Calculated properties

[hybrid DFT (HSE06)] As₄Be₂SiSn in I4̄: cell volume per atom = 20.4 Å^3/atom
[DFT (r2SCAN)] B20 AlPt in P2₁3 (remark: without LO-TO splitting): highest optical phonon frequency at Γ = 341 cm-1
[WC] LiLa2NbO6 in P21/c (remark: doubtful: it includes the strain energy of another functional's geometry): formation energy = -3.22 eV/atom
[DFT (PBEsol)] Ni4SnSiO8 in F-43m: lowest zone-center optical phonon frequency (negative if imaginary) = 138.2 cm-1
[WC] CsCl-type ruthenium monosilicide in Pm3̄m: DOS near EF (about ±0.4 eV) = 0.152 states/eV per atom
[SevenNet-l3i5 (machine-learned potential)] Cd₄HgS₅ in I4̄m2: bulk modulus = 53 GPa
[PET-MAD-S 1.6 (machine-learned potential)] MgLi2TiSe4 in I-4: elastic tensor component C44 = 15.02 GPa, highest Γ-point phonon frequency of the simulation cell = 334.6 cm-1, ν (Hill average) = 0.350, longitudinal wave speed cL in a polycrystal = 3.746 km s⁻¹, transverse sound velocity vt of the polycrystalline aggregate = 1.801 km s⁻¹, θD from elastic constants = 206.4 K
[DFT (PBEsol)] Ga₂HfLa in Cmmm (remark: doubtful: it relaxed to a cell whose proportions differ from the given one's by over 8%): DOS near EF (about ±0.4 eV) = 0.791 states/eV per atom, highest Γ-point phonon frequency of the simulation cell = 185.6 cm-1
[DFT (r2SCAN)] BaTiAs2 in P63/mmc, +3.6% biaxial strain in the (0001) plane, other dimensions held (remark: without LO-TO splitting): highest optical phonon frequency at Γ = 231 cm-1
[DFT (r2SCAN)] Cd2Zn2Se3Te in Pm: lattice constant a = 6.983 Å, lattice constant b = 4.243 Å, cell length c = 7.337 Å, theoretical density = 5.500 g/cm^3, mean nearest-neighbour distance = 2.526 Å, lattice angle β of the conventional cell = 90.01 °
[hybrid DFT (HSE06)] LiHS (lithium hydrosulfide) in Ama2: cell volume per atom = 15.8 Å^3/atom; vs measured: volume 15.90 Å³/atom (diffraction)
[TM] CrSi2-type tantalum digermanide, at 20 GPa: cell volume per atom = 14.3 Å^3/atom; vs measured: TaGe2 (P6222) at ambient pressure: volume 15.79 Å³/atom (diffraction)
[hybrid DFT (HSE06)] CaCdZnO3 in P21/m: calculated minimum direct energy gap = 2.911 eV
[hybrid DFT (HSE06)] ScTe (scandium monotelluride) in P4/nmm: calculated band-gap energy = 0.00 eV
[PET-OMat-S (machine-learned potential)] InAl3AsSb3 in Amm2: bulk modulus = 49 GPa
[HISS] Mo3WO12 in Pm (remark: doubtful): me* = 0.45 m0
[optB86b-vdW] InN₄Sc₃ in Pm3̄m, at 7.5 GPa: cell volume per atom = 11.3 Å^3/atom
[hybrid DFT (HSE06)] Al₇Ru in Cmmm: DOS near EF (about ±0.2 eV) = 0.340 states/eV per atom
[DFT (PBEsol)] Ti2SiMoC4 in P3m1: formation energy = 0.03 eV/atom
[DFT (r2SCAN)] cubic perovskite BaNbO₃: cell volume per atom = 13.8 Å^3/atom; vs measured: volume 13.18 Å³/atom (diffraction)
[DFT (r2SCAN)] Rb3LaBr6 in C2/m: theoretical density = 3.368 g/cm^3, mean nearest-neighbour distance = 3.088 Å, lattice constant a = 14.28 Å, lattice constant b = 8.420 Å, cell length c = 8.554 Å, lattice angle β of the conventional cell = 123.0 °
[HISS] fluorite-type nickel disilicide, -2.25% biaxial strain in the (110) plane, other dimensions held: DOS near EF (about ±0.2 eV) = 0.213 states/eV per atom, average vF = 7.225 10⁵ m/s, E_strained − E_unstrained = 15.69 meV/atom, avg. in-plane stress (+ = tension) = -9.844 GPa
[DFT (PBEsol)] Be₂SeTe₃Zn₂ in Pm: relative permittivity εr (electronic contribution, averaged over directions) = 7.869, static refractive index n(0) averaged over directions = 2.805
[PBEsol+DMFT] Cs₃CuF₆ in P1̄, at 6 GPa: calculated band-gap energy = 4.38 eV
[EAM (force field)] Ta2W2Mo in I4mm (remark: without LO-TO splitting): highest optical phonon frequency at Γ = 202 cm-1
[DFT (LDA)] CuPdSn8 in C222: formation energy = -0.16 eV/atom
[r2SCAN+D3(BJ)] WMo2S5Se in P3m1: lowest zone-center optical phonon frequency (negative if imaginary) = 23.23 cm-1
[r2SCAN+rVV10] FePSe in Pmn2₁: formation energy = -0.34 eV/atom
[PET-MAD-S 1.6 (machine-learned potential)] AgBa₂F₈La in I4/mmm: formation energy = -3.78 eV/atom
[DFT (PBEsol)] NiPdSrZn in R3m (remark: doubtful): ab-plane electron-phonon resistivity at 300 K = 12.23 uOhm cm, c-axis resistivity due to electron-phonon scattering at 300 K = 38.95 uOhm cm, electron-phonon coupling parameter = 0.271, electron MFP at 300 K = 8.984 nm
[DFT (r2SCAN)] Ca₂IN in P6₃/mmc, +3% biaxial strain in the (10-10) plane, other dimensions held: εs = 16.1
[DFT (LDA)] Na2SrMgBi2 in P-4m2: formation energy = -0.50 eV/atom